First-principles data

1. BaFeSi4O10 (#130): r2SCAN+U (remark: the magnetic order is undecided) magnetization M 0.25 Bohr magnetons per atom
2. Si3C4 (#33): r²SCAN hydrostatic piezoelectric strain constant 0.3 pC/N, lowest principal piezoelectric d coefficient (E ∥ polar axis) -0.9 pC/N, maximum shear piezoelectric coefficient 7.8 pC/N, max. thickness-shear k² 2.0 %
3. GaSn9 (I-4), (501) surface: r²SCAN E_surf 0.68 J/m^2
4. Ba16Mn8O25 (#3): r2SCAN+U shear modulus 34 GPa, modulus of elasticity 89 GPa
5. ordered Mg0.75Hg0.25Po (#121): r2SCAN+rVV10 formation energy -0.54 eV per atom
6. Sb2O(SO4)2 (#5), (201) surface plane: GGA-PBEsol E_surf 0.20 J/m^2
7. Mo2SiAs (#187), (11-22) surface plane: r²SCAN E_surf 2.20 J/m^2
8. Bi4Ta2O11 (P-1): HSE magnetization M 0.00 Bohr magnetons per atom
9. OsWRe2O12 (#166): r²SCAN crystal density 7.36 g/cm³, decomposition energy (negative if stable) -1 meV per atom, cohesive energy (E_coh) 5.77 eV per atom, N(EF) 0.16 per eV per atom
10. Sr2AlSiBO7 (#4): G0W0 with spin-orbit coupling computed energy band gap 7.40 eV
11. LiTcO2 (R-3m): SCAN crystal density 6.57 g/cm³, N(EF) 0.22 per eV per atom
12. LuCu2Zn2P3 (#166), (10-17) surface plane: r²SCAN electron work function 4.70 eV
13. LaIr3B2 (#191): revTPSS average volume per atom 13.7 Å³ per atom [experimental value: volume 13.82 Å³/atom (diffraction)]
14. Ta3Ga (#223): r²SCAN computed energy band gap 0.00 eV
15. monoclinic niobium ditelluride (#12): r2SCAN+rVV10 crystal density 7.20 g/cm³, decomposition energy (negative if stable) -52 meV per atom, cohesive energy (E_coh) 4.44 eV per atom, N(EF) 0.37 per eV per atom [experimental value: density 7.6 g/cm³]
16. MgHf3B8 (#191): r²SCAN electrical resistivity of a square nanowire 8 nm wide at room temperature (r2SCAN) 32.5 micro-ohm cm